Calculated properties

## Mg2AsBr (P-6m2)
HSE06@PBE results
computed band gap: 1.32 eV

## ordered In0.2Ga0.2Al0.6Sb (Cm)
HSEsol results
computed band gap: 1.30 eV

## ordered Ga0.25In0.75As (R3m), (11-20) surface plane, 8.6 Å thick film
HSE06+D3(BJ)-ATM results
computed band gap: 1.44 eV
measured: bulk Ga0.25In0.75As (alloy, F-43m): band gap = 0.57 eV (13 K, photoluminescence)

## ZnBeSe2 (I-42d), (110) surface plane, 7.8 Å thick film
PBE results
computed band gap: 2.66 eV

## TiGe2O6 (C222)
HSE03 results
computed band gap: 5.66 eV

## IrSe2 (Pa-3)
SCAN results
computed band gap: 0.00 eV
measured: IrSe2 (Pnma): optical gap = 1.0 eV (300 K, direct, approximate)

## PtZrSe4, two-dimensional (2D) nanosheet
WC results
remark: doubtful: the gap is so narrow that the bands may be crossed or inverted
computed band gap: 0.11 eV

## ordered Sn0.25Si0.25Ge0.5 (R3m), (11-20) surface plane, H-terminated 6.2 Å slab
PBEsol results
computed band gap: 1.25 eV

## ordered In0.25Al0.25Ga0.5P0.25As0.75 (Pm)
HSE06@PBE results
computed band gap: 1.49 eV

## ScLi (P4/nmm), (100) surface plane, 9.6 Å thick film
PBEsol results
computed band gap: 0.00 eV

## zinc-blende Si0.5Sn0.5, (110) surface plane, H-terminated 10.6 Å slab
PBEsol results
computed band gap: 0.98 eV

## GeO2 (I41/amd)
HSE06@PBE results
computed band gap: 4.81 eV
measured: GeO2 (rutile, P42/mnm): band gap = 4.68 eV (10 K, optical absorption)